Simulation summary

Zn3V2O8 (Cmce) by r²SCAN0 => calculated energy band gap 5.58 eV [measured: band gap 2.96 eV (powder, UV-vis absorption edge with integrating sphere)]
ZnAs2 (P21/c) by G0W0 with spin-orbit coupling => calculated energy band gap 0.99 eV [measured: band gap 0.92 eV]
marcasite-type RuAs2 (Pnnm) by DD-RSH-CAM with spin-orbit coupling => calculated energy band gap 0.78 eV [measured: optical gap 0.8 eV (powder, 295 K, approximate, diffuse reflectance)]
In11Se16 (P-4m2) by r2SCAN => calculated energy band gap 0.00 eV
Ca7W4O19 (C2/m) by HSE06 => calculated energy band gap 4.18 eV
TaRhP (Pnma) by r2SCAN => calculated energy band gap 0.00 eV [measured: band gap 0 eV (C37 (Co2Si type), a metal, no gap)]
SrGe(PO4)2 (C2/m) by G0W0 with spin-orbit coupling => calculated energy band gap 7.98 eV
Zn3Al2S6 (R3) by evGW0 => calculated energy band gap 4.48 eV
Ga2TeSe (P-6m2) by DD-RSH-CAM with spin-orbit coupling => calculated energy band gap 1.14 eV [measured: GaTe0.5Se0.5 (alloy, monoclinic, C2/m): band gap 1.8 eV (nanostructure, photoluminescence)]
dolomite-type SrSn(BO3)2 by HSE06 => calculated energy band gap 5.79 eV
Ag3NSeO3 (R3c) by HSE06 => calculated energy band gap 1.82 eV
GdS2 (P2_1/c) by HSE06 => calculated energy band gap 1.06 eV